First-principles data

PET-OMat-S (machine-learned potential) gives PbSi2N4 [P2_1/m] a shear modulus (Hill average) of 59.42 GPa, a Young's modulus (Hill average) of 158.3 GPa, a Poisson's ratio (Hill average) of 0.332, a longitudinal speed of sound in a polycrystal of 6.427 km/s, a transverse speed of sound in a polycrystal of 3.224 km/s and an elastic Debye temperature of 454.9 K.

PBEsol predicts that chalcopyrite ZnSnAs2 has a shear modulus (Hill average) of 31.97 GPa, a Young's modulus (Hill average) of 81.64 GPa, an elastic constant C11 of 88.43 GPa, an elastic constant C12 of 47.27 GPa, an elastic constant C13 of 46.69 GPa and an elastic constant C33 of 90.79 GPa. Experiment gives ZnSnAs2 (I-42d) a Young's modulus of 97.7 GPa.

LDA predicts that rock-salt BaS [Fm-3m] has a shear modulus (Hill average) of 28.04 GPa, a Young's modulus (Hill average) of 71.23 GPa, an elastic constant C11 of 118.8 GPa, an elastic constant C12 of 18.04 GPa and an elastic constant C44 of 18.53 GPa.

CHGNet 0.3.0 (machine-learned potential) gives TaWO5 [Amm2] a shear modulus (Hill average) of 48.80 GPa, a Young's modulus (Hill average) of 133.4 GPa, a Poisson's ratio (Hill average) of 0.366, a longitudinal speed of sound in a polycrystal of 5.577 km/s, a transverse speed of sound in a polycrystal of 2.560 km/s and an elastic Debye temperature of 354.9 K.

rigid-ion Morse (force field) predicts that Mg3ZnO4 [Cmmm] has a shear modulus (Hill average) of 103.6 GPa, a Young's modulus (Hill average) of 259.1 GPa and an energy relative to the Pm-3m structure of -1.14 meV/atom.

PBEsol gives CaPbTi2O6 [Pmm2] a shear modulus (Hill average) of 36.11 GPa and a Young's modulus (Hill average) of 91.86 GPa.

PET-MAD-S 1.6 (machine-learned potential) gives W4MoN5 [Cm] a shear modulus (Hill average) of 127.9 GPa, a Young's modulus (Hill average) of 340.3 GPa, a Poisson's ratio (Hill average) of 0.330, a longitudinal speed of sound in a polycrystal of 5.835 km/s, a transverse speed of sound in a polycrystal of 2.940 km/s and an elastic Debye temperature of 453.9 K.

PET-OMAD-S+D3(BJ) (machine-learned potential) gives Ga5AlN6 [Cm] a shear modulus (Hill average) of 103.1 GPa, a Young's modulus (Hill average) of 262.5 GPa, a Poisson's ratio (Hill average) of 0.273, a Vickers hardness (empirical estimate) of 15.57 GPa, a longitudinal speed of sound in a polycrystal of 7.568 km/s and a transverse speed of sound in a polycrystal of 4.230 km/s.

PET-OMAD-S (machine-learned potential) predicts that YH2Cl [P6/mmm] has a shear modulus (Hill average) of 26.19 GPa, a Young's modulus (Hill average) of 68.77 GPa, an elastic constant C11 of 127.4 GPa, an elastic constant C12 of 21.76 GPa, an elastic constant C13 of 6.76 GPa and an elastic constant C33 of 243.1 GPa.

SevenNet-l3i5 (machine-learned potential) gives Ge3Si3N8 [C2] a shear modulus (Hill average) of 119.0 GPa, a Young's modulus (Hill average) of 300.6 GPa, a Poisson's ratio (Hill average) of 0.263, a Vickers hardness (empirical estimate) of 17.98 GPa, a longitudinal speed of sound in a polycrystal of 8.948 km/s and a transverse speed of sound in a polycrystal of 5.076 km/s.

SevenNet-0 (machine-learned potential) predicts that MgMn3S4 [P-4m2] has a shear modulus (Hill average) of 17.82 GPa, a Young's modulus (Hill average) of 48.23 GPa, a highest zone-centre vibration of the computed cell of 306.7 cm⁻¹, a Poisson's ratio (Hill average) of 0.353, a longitudinal speed of sound in a polycrystal of 5.176 km/s and a transverse speed of sound in a polycrystal of 2.465 km/s.

SevenNet-l3i5 (machine-learned potential) gives NiPtAl3 [P3m1] a shear modulus (Hill average) of 48.91 GPa, a Young's modulus (Hill average) of 132.6 GPa, an elastic constant C11 of 215.9 GPa, an elastic constant C12 of 124.1 GPa, an elastic constant C13 of 107.2 GPa and an elastic constant C33 of 267.1 GPa.

PET-OMat-S (machine-learned potential) gives Mg2PdZn [P4/mmm] a shear modulus (Hill average) of 27.26 GPa, a Young's modulus (Hill average) of 71.71 GPa, an elastic constant C11 of 78.67 GPa, an elastic constant C12 of 62.17 GPa, an elastic constant C13 of 56.69 GPa and an elastic constant C33 of 75.33 GPa.

SevenNet-0 (machine-learned potential) predicts that SiCO4 [P2] has a shear modulus (Hill average) of 66.97 GPa, a Young's modulus (Hill average) of 161.1 GPa, a Poisson's ratio (Hill average) of 0.203, a longitudinal speed of sound in a polycrystal of 7.867 km/s, a transverse speed of sound in a polycrystal of 4.803 km/s and an elastic Debye temperature of 734.9 K.

rigid-ion Morse (force field) gives MgZnSiO4 [Imma] a shear modulus (Hill average) of 102.8 GPa and a Young's modulus (Hill average) of 261.1 GPa.

revPBE gives rock-salt AgCl [Fm-3m] a shear modulus (Hill average) of 4.94 GPa, a Young's modulus (Hill average) of 14.11 GPa, an elastic constant C11 of 36.96 GPa, an elastic constant C12 of 30.86 GPa and an elastic constant C44 of 6.82 GPa. Experiment gives it a shear modulus of 7.099 GPa (face centered cubic), a Young's modulus of 20 GPa, a C11 of 60 GPa (single crystal, 298 K), a C12 of 36.2 GPa (single crystal, 293 K, ultrasonic) and a C44 of 6.25 GPa (NaCl structure, single crystal, 298 K).

BLYP predicts that zinc-blende ZnS [F-43m] has a shear modulus (Hill average) of 32.97 GPa, a Young's modulus (Hill average) of 83.82 GPa, an elastic constant C11 of 88.93 GPa, an elastic constant C12 of 47.16 GPa and an elastic constant C44 of 44.76 GPa. Experiment gives it a shear modulus of 31.5 GPa (sphalerite, 298 K), a Young's modulus of 74.5 GPa (zinc blende), a C11 of 104.6 GPa (cubic, 293 K), a C12 of 65 GPa (cubic, single crystal) and a C44 of 46.1 GPa (cubic, 293 K).

r²SCAN+rVV10 predicts that MgCr2S4 [Fd-3m] (5 GPa) has a shear modulus (Hill average) of 30.73 GPa, a Young's modulus (Hill average) of 84.56 GPa, an elastic constant C11 of 134.9 GPa, an elastic constant C12 of 103.0 GPa, an elastic constant C44 of 47.58 GPa and a largest spin moment on one atom of 3.026 μB.

PET-OMAD-S (machine-learned potential) gives Bi2VPO8 [I-4] a shear modulus (Hill average) of 43.13 GPa, a Young's modulus (Hill average) of 117.1 GPa, an elastic constant C11 of 200.3 GPa, an elastic constant C12 of 134.5 GPa, an elastic constant C13 of 97.82 GPa and an elastic constant C33 of 179.5 GPa.

PET-MAD-S 1.6 (machine-learned potential) predicts that Al2AsSb [P3m1] has a shear modulus (Hill average) of 32.08 GPa, a Young's modulus (Hill average) of 81.34 GPa, an elastic constant C11 of 102.1 GPa, an elastic constant C12 of 40.39 GPa, an elastic constant C13 of 28.47 GPa and an elastic constant C33 of 127.4 GPa.

PBEsol gives Ge3Si [P-6m2] a shear modulus (Hill average) of 49.48 GPa, a Young's modulus (Hill average) of 121.9 GPa, an elastic constant C11 of 146.3 GPa, an elastic constant C12 of 48.18 GPa, an elastic constant C13 of 31.18 GPa and an elastic constant C33 of 167.8 GPa.

GFN1-xTB (tight binding) predicts that Ge-I has a shear modulus (Hill average) of 33.76 GPa, a Young's modulus (Hill average) of 87.15 GPa, an elastic constant C11 of 104.9 GPa, an elastic constant C12 of 51.71 GPa, an elastic constant C44 of 39.59 GPa and a Poisson's ratio (Hill average) of 0.291. Experimentally, it has a shear modulus of 53.82 GPa (cubic, 298 K), a Young's modulus of 130.3 GPa (298 K, quasi-isotropic), a C11 of 128.9 GPa (single crystal, 298 K), a C12 of 48.26 GPa, a C44 of 67.1 GPa (diamond structure) and a Poisson's ratio of 0.28.

PBEsol predicts that wurtzite GaAs [P6_3mc] has a shear modulus (Hill average) of 42.77 GPa, a Young's modulus (Hill average) of 106.5 GPa, an energy relative to the zinc blende structure of 11.90 meV/atom, a Poisson's ratio (Hill average) of 0.245 and a Vickers hardness (empirical estimate) of 6.458 GPa. When GaAs (F-43m) is measured, the shear modulus is 48.7 GPa, the Young's modulus is 118 GPa, the Poisson's ratio is 0.25 and the Vickers hardness is 6.8 GPa (load 0.5 N, 295 K).

MACE-MPA-0+D3(BJ) (machine-learned potential) predicts that YAl2Cu3O6 [C2/m] has a shear modulus (Hill average) of 61.89 GPa, a Young's modulus (Hill average) of 163.2 GPa, a Poisson's ratio (Hill average) of 0.318, a longitudinal speed of sound in a polycrystal of 6.729 km/s, a transverse speed of sound in a polycrystal of 3.474 km/s and an elastic Debye temperature of 511.7 K.

MACE-MPA-0 (machine-learned potential) gives SrCaSn2O6 [Fm-3m] a shear modulus (Hill average) of 84.65 GPa, a Young's modulus (Hill average) of 212.8 GPa, an elastic constant C11 of 282.5 GPa, an elastic constant C12 of 77.24 GPa, an elastic constant C44 of 74.41 GPa and a Poisson's ratio (Hill average) of 0.257.

PET-OMat-S (machine-learned potential) predicts that InCuBr3 [P2_1/c] has a shear modulus (Hill average) of 4.46 GPa, a Young's modulus (Hill average) of 11.45 GPa, a Poisson's ratio (Hill average) of 0.284, a longitudinal speed of sound in a polycrystal of 1.779 km/s, a transverse speed of sound in a polycrystal of 0.977 km/s and an elastic Debye temperature of 104.7 K.

MACE-MPA-0 (machine-learned potential) gives Zn2GaAl3O8 [Cm] a shear modulus (Hill average) of 67.53 GPa, a Young's modulus (Hill average) of 180.2 GPa, a Poisson's ratio (Hill average) of 0.334, a longitudinal speed of sound in a polycrystal of 7.612 km/s, a transverse speed of sound in a polycrystal of 3.798 km/s and an elastic Debye temperature of 581.7 K.

PET-OMAD-S (machine-learned potential) predicts that Pb5Sn2S5Se2 [R3m] has a shear modulus (Hill average) of 24.47 GPa, a Young's modulus (Hill average) of 63.60 GPa, an elastic constant C11 of 85.39 GPa, an elastic constant C12 of 29.05 GPa, an elastic constant C13 of 44.79 GPa and an elastic constant C33 of 67.91 GPa.

EAM (force field) predicts that L12 TiPt3 [Pm-3m] (in the unit cell of TiAl3) has a shear modulus (Hill average) of 3.85 GPa, a Young's modulus (Hill average) of 11.41 GPa, an elastic constant C11 of 102.1 GPa, an elastic constant C12 of 98.84 GPa, an elastic constant C44 of 6.80 GPa and a Poisson's ratio (Hill average) of 0.481.

PET-OMat-S (machine-learned potential) predicts that SrFeRu2O6 [Fm-3m] has a shear modulus (Hill average) of 45.65 GPa, a Young's modulus (Hill average) of 125.2 GPa, an elastic constant C11 of 234.0 GPa, an elastic constant C12 of 127.3 GPa, an elastic constant C44 of 41.13 GPa and a Poisson's ratio (Hill average) of 0.372.

PBE predicts that rock-salt CdS has a shear modulus (Hill average) of 34.75 GPa, a Young's modulus (Hill average) of 89.91 GPa, an elastic constant C11 of 122.1 GPa, an elastic constant C12 of 47.82 GPa and an elastic constant C44 of 33.24 GPa. Experimentally, CdS (hexagonal, P63mc) has a shear modulus of 15 GPa (polycrystal, 293 K) and a Young's modulus of 42 GPa (293 K, polycrystal average from single-crystal data).

r²SCAN predicts that Ti3InN4 [Pm-3m] (remark: doubtful) has a shear modulus (Hill average) of 148.3 GPa.